First-principles data

Task: estimate the WC result for B1 potassium bromide.
Answer: cell volume per atom 35.2 Å³/atom
Experiment gives KBr (Fm-3m) a volume of 35.69 Å³/atom (diffraction).